Simulation summary

YInN2 (P4/nmm, No. 129) by PET-OMAD-S (machine-learned potential) (remark: without LO-TO splitting) → highest Γ-point phonon frequency 590 cm-1
ZrSiGe2 (Pmm2, No. 25) by LDA (remark: without LO-TO splitting) → highest Γ-point phonon frequency 355 cm-1
SnSiC2 (P-4m2, No. 115), +3% biaxial strain in (110), no Poisson relaxation by GGA-PBEsol (remark: without LO-TO splitting) → highest Γ-point phonon frequency 657 cm-1
InTe (P6_3/mmc, No. 194), -3.6% biaxial strain parallel to (0001) by PET-OMAD-S+D3(BJ) (machine-learned potential) (remark: without LO-TO splitting) → highest Γ-point phonon frequency 220 cm-1
In2SeS, two-dimensional (2D) nanosheet, uniaxial strain of +2% in the sheet plane, transverse to the shortest primitive vector by MACE-MPA-0 (machine-learned potential) (remark: without LO-TO splitting) → highest Γ-point phonon frequency 263 cm-1
Ti (P6/mmm), -0.8% biaxial strain in the (11-20) plane by MACE-MPA-0 (machine-learned potential) (remark: without LO-TO splitting) → highest Γ-point phonon frequency 184 cm-1
Zr3Hg (Pm-3n, No. 223) by GGA-PBEsol (remark: without LO-TO splitting) → highest Γ-point phonon frequency 252 cm-1
GaP (R-3m, No. 166), at 4 GPa by LDA (remark: without LO-TO splitting) → highest Γ-point phonon frequency 486 cm-1 [experiment: GaP (F-43m) at ambient pressure: highest zone-centre phonon = 366 cm⁻¹ (300 K, infrared reflectivity)]
InAl2As2Sb (Imm2) by GGA-PBEsol (remark: without LO-TO splitting) → highest Γ-point phonon frequency 343 cm-1
GaAl2AsSb2 (Cm, No. 8) by LDA (remark: without LO-TO splitting) → highest Γ-point phonon frequency 347 cm-1
TlCl (Fm-3m, No. 225), uniaxial strain ∥ [001]: +2.25% by GGA-PBE (remark: without LO-TO splitting) → highest Γ-point phonon frequency 64 cm-1 [experiment: unstrained TlCl (Pm-3m): zone-centre TO phonon = 63 cm⁻¹ (infrared reflectivity oscillator fit)]
Si3Sn (P-4m2, No. 115) by GFN1-xTB (tight binding) (remark: without LO-TO splitting) → highest Γ-point phonon frequency 455 cm-1